DFT results

According to LDA, L12 MnNi3 has a density of states within about 0.4 eV of the Fermi level of 1.278 states/eV per atom, a spin polarisation near the Fermi level of 23.22 % and a largest spin moment on one atom of 2.895 μB. Experimentally, MnNi3 (Pm-3m) has an ordered moment of 3.5 μB (for Mn, neutron diffraction). At the MS-B86bl level, As1 Sc2 in P4/nmm, No. 129 shows a volume of 20.3 Å³/atom. According to PBEsol+SOC, Au2 In1 Zn2 in P4/mbm, No. 127 has a volume of 17.4 Å³/atom. According to PBEsol, the (110) facet of Cu1 Ga1 Ir1 Pd1 in F-43m, No. 216 (8.4 Å film) has a work function of 5.05 eV. At the LDA level, the (100) facet of As4 Ga5 Sb1 in I-4m2, No. 119 (8.1 Å film) shows an ionization energy of 4.76 eV. According to WC, the (010) facet of As1 Sc1 Te1 in Pnma, No. 62 (7.8 Å film) has an electron affinity of 4.30 eV. At the vdW-DF level, a Re atom occupying a Mg lattice site (Re_Mg) in magnesium dioxide (MgO2) in Pa-3, No. 205 (1 in 8) shows a net spin moment of the cell of 1.043 μB and a largest spin moment on one atom of 0.622 μB. At the r2SCAN+rVV10 level, neutral Pd on the vanadium site (Pd_V) in Ge2 Ni1 Pd2 V1 in P-4m2, No. 115 (24-atom cell, from the pure elements) (remark: doubtful: it includes the strain energy of another functional's geometry) shows a formation energy of -1.02 eV.